{"formula": "Al2PSb", "sg": "No. 160", "case": "pressurized to 8 GPa", "xc": "DFT (r2SCAN)", "remark": "without LO-TO splitting", "highest-frequency Γ mode without LO–TO splitting [cm^-1]": 470}
{"formula": "PbSi5C6", "sg": "No. 156", "case": "biaxially strained by -1.2% in the (0001) plane", "xc": "DFT (PBE)", "strain perpendicular to the (0001) plane [%]": 0.271}
{"formula": "Pt2Ru3", "sg": "No. 139", "case": "+1.6% (001) biaxial strain, out-of-plane dimension fixed", "xc": "DFT (PBE)", "average nearest-neighbor distance ⟨dNN⟩ [Å]": 2.727, "shortest Pt–neighbor distance in the first coordination shell [Å]": 2.763, "maximum distance from Pt to its first-shell neighbors [Å]": 2.910}
{"formula": "Sb2S2Te", "sg": "No. 139", "case": "pressurized to 3 GPa", "xc": "DFT (r2SCAN)", "remark": "doubtful", "average DOS within approximately ±0.2 eV of the Fermi level [states/eV per atom]": 0.101}
{"formula": "GeSiO4", "sg": "No. 65", "case": "uniaxial strain ∥ [001]: -2%", "xc": "GW (G0W0 from PBE)", "calculated VBM–CBM gap [eV]": 5.63}
{"formula": "Nb2S5", "sg": "No. 139", "xc": "SevenNet-l3i5 (machine-learned potential)", "minimum optical phonon frequency ω_min at the Γ point (imaginary modes negative) [cm^-1]": -93.35}
{"formula": "Sc3InGa2N6", "sg": "No. 8", "case": "biaxially strained by -0.75% in the (001) plane", "xc": "DFT (PBEsol)", "remark": "doubtful", "orientationally averaged effective hole mass (harmonic average) [m₀]": 0.672}
{"formula": "Cr2PI", "sg": "Pmn21", "case": "+1% uniaxial strain along [001]", "xc": "DFT (PBE)", "average DOS within approximately ±0.2 eV of the Fermi level [states/eV per atom]": 0.670, "highest spin moment of any atom [Bohr magnetons]": 3.086, "strain energy [meV/atom]": 0.378, "stress along the uniaxial loading direction (positive for tension) [GPa]": 0.579}
{"formula": "Nb4S5Se3", "sg": "P3m1", "case": "+3% biaxial strain in the (0001) plane, other dimensions held", "xc": "rev-vdW-DF2", "remark": "doubtful", "average DOS within approximately ±0.4 eV of the Fermi level [states/eV per atom]": 0.722}
{"formula": "cubic SrTiO3", "sg": "Pm-3m", "case": "+1.6% uniaxial strain along [110], other dimensions held", "xc": "GW (G0W0 from PBE)", "calculated VBM–CBM gap [eV]": 3.22, "experiment": "unstrained SrTiO3 (Pm-3m): band gap 3.31 eV (powder, diffuse reflectance)"}
{"formula": "Zn5SSe3Te", "sg": "Imm2", "case": "-0.8% biaxial strain in the (001) plane", "xc": "RPBE", "mean atomic volume [Å³ per atom]": 25.7}
{"formula": "PdNiGe2", "sg": "No. 26", "xc": "SevenNet-l3i5 (machine-learned potential)", "enthalpy of formation [eV atom⁻¹]": -0.39}